{"formula": "YScTa2O8", "sg": "P2", "case": "N substituting for O (next to 1 Ta), 1 in 16", "xc": "PBE", "remark": "doubtful", "largest single-site spin moment (m_max) [μB]": 0.502}
{"formula": "Cl2NiO2Sn", "sg": "Pmm2", "xc": "rev-vdW-DF2", "largest single-site spin moment (m_max) [μB]": 1.503}
{"formula": "BrCl5Co3", "sg": "Cm", "xc": "PBEsol", "largest single-site spin moment (m_max) [μB]": 2.435}
{"formula": "Cr4MnO8V", "sg": "F-43m", "xc": "TPSS", "remark": "not the ground state", "largest single-site spin moment (m_max) [μB]": 2.952}
{"formula": "ReAg2Cl6", "sg": "R-3", "case": "sheet, 1 layer", "xc": "LDA", "largest single-site spin moment (m_max) [μB]": 2.027}
{"formula": "MnO", "sg": "R-3m", "xc": "AM05", "largest single-site spin moment (m_max) [μB]": 3.973, "measured": "ordered moment = 4.61 μB (for Mn, 2 K, neutron powder diffraction)"}
{"formula": "Ag2Cl5Na3", "sg": "Immm", "case": "neutral missing silver atom, periodic cell with 30 atoms", "xc": "r2SCAN", "largest single-site spin moment (m_max) [μB]": 0.133}
{"formula": "HfO4Sn", "sg": "I41md", "case": "oxygen-site nitrogen (next to 2 Hf and 1 Sn), 12.5% N doping", "xc": "PBEsol", "remark": "doubtful", "largest single-site spin moment (m_max) [μB]": 0.536}